[r2SCAN] LiTiCu2 (Fm-3m): crystal density = 5.73 g/cm3, energy relative to competing phases = 140 meV atom⁻¹, E_coh = 3.47 eV per atom, electronic density of states at the Fermi level N(E_F) = 0.94 per eV per atom
[PBEsol] CaNb3O6 (Immm): formation enthalpy = -2.71 eV per atom
[r2SCAN] orthorhombic InLa2As (Cmcm): volume per atom = 31.8 Å³/atom
[r²SCAN+D4] AsF5 (Pmmn): formation enthalpy = -2.23 eV per atom
[HSE06] monoclinic magnesium tetraphosphide (P21/c): calculated band gap = 1.74 eV
[r2SCAN] rhombohedral Ni6TiZr (R-3m): net magnetization = 0.00 μ_B/atom
[r²SCAN linear response] tetragonal Fe2Sr3O5Cl2 (I4/mmm): energy width of the spin-wave dispersion from a linear-response (LR) calculation = 134 meV, Curie-Weiss temperature from linear response = -1237 K, magnon velocity from linear response = 48.3 km s⁻¹
[optB86b-vdW] rhombohedral thallium fluoride (R-3c): crystal density = 7.74 g/cm3; vs lab value: TlF (orthorhombic, Pbcm): density 8.36 g/cm³
[r2SCAN] Hg2Zn2OF6 (Fd-3m): volume per atom = 12.9 Å³/atom; vs lab value: volume 12.54 Å³/atom (diffraction)
[r²SCAN+rVV10] Cu2GaAlSe4 (P2221): net magnetization = 0.00 μ_B/atom
[PBE] orthorhombic IrTa3B3 (Cmcm): net magnetization = 0.00 μ_B/atom
[r²SCAN+rVV10] rhombohedral PdCaO3 (R-3): formation enthalpy = -1.67 eV per atom
[r2SCAN] tetragonal ZnB2S4 (I-4): volume per atom = 15.7 Å³/atom
[r2SCAN] orthorhombic LiSiON (Pna21): volume per atom = 9.9 Å³/atom
[r²SCAN+rVV10] Fe3O3Br2 (Immm): calculated band gap = 0.00 eV
[r²SCAN+rVV10] monoclinic tetraphosphorus hexasulfide (P21/m): formation enthalpy = -0.20 eV per atom; vs lab value: P2S3 (phase not stated): formation enthalpy -19.2 kcal/mol (relative to white phosphorus)
[PBE] vacancy-ordered double perovskite potassium hexaiodoplatinate (Fm-3m): volume per atom = 41.3 Å³/atom; vs lab value: K2PtI6 (P4/mnc): volume 37.90 Å³/atom (diffraction)
[PBE] tetragonal strontium hafnate: volume per atom = 14.0 Å³/atom
[PBE] rhombohedral Ta3C2N (R-3m): crystal density = 14.56 g/cm3, energy relative to competing phases = 40 meV atom⁻¹, E_coh = 8.31 eV per atom, electronic density of states at the Fermi level N(E_F) = 0.30 per eV per atom
[r²SCAN+U] spinel magnesium ferrite: crystal density = 4.38 g/cm3; vs lab value: density 4.52 g/cm³ (spinel, X-ray density)
[r2SCAN] rhombohedral BiBeHf (R-3m): crystal density = 10.18 g/cm3, energy relative to competing phases = 89 meV atom⁻¹, E_coh = 4.30 eV per atom, electronic density of states at the Fermi level N(E_F) = 0.53 per eV per atom
[r²SCAN+U+rVV10] rhombohedral VHg3O2F6 (R-3m) (remark: the magnetic order is undecided): net magnetization = 0.08 μ_B/atom
[PBE] tetragonal PtMg2H (I4/mcm): volume per atom = 14.6 Å³/atom
[r²SCAN+rVV10] orthorhombic Mn2CsAsS (Cmcm): net magnetization = 0.00 μ_B/atom
[HSE06] tetragonal MoSiO5 (P4/nmm): calculated band gap = 3.25 eV
[r2SCAN] orthorhombic V4LiO5 (Immm): net magnetization = 0.00 μ_B/atom
[r²SCAN+rVV10] triclinic FePbSbBr7 (P-1): volume per atom = 31.5 Å³/atom
[r2SCAN] KCoS2 (C2/c): crystal density = 2.81 g/cm3, energy relative to competing phases = 26 meV atom⁻¹, E_coh = 3.69 eV per atom
[HSE06] monoclinic palladium diphosphide (C2/c): calculated direct gap E_g^dir = 1.39 eV
[HSE06] monoclinic Hg2NaO2Br (C2/c): calculated direct gap E_g^dir = 3.66 eV
[HSE06] Rb3YF6 (P21/c): calculated direct gap E_g^dir = 8.51 eV
[PBE] tetragonal Sn2Ni3Sc2 (P-4m2): formation enthalpy = -0.58 eV per atom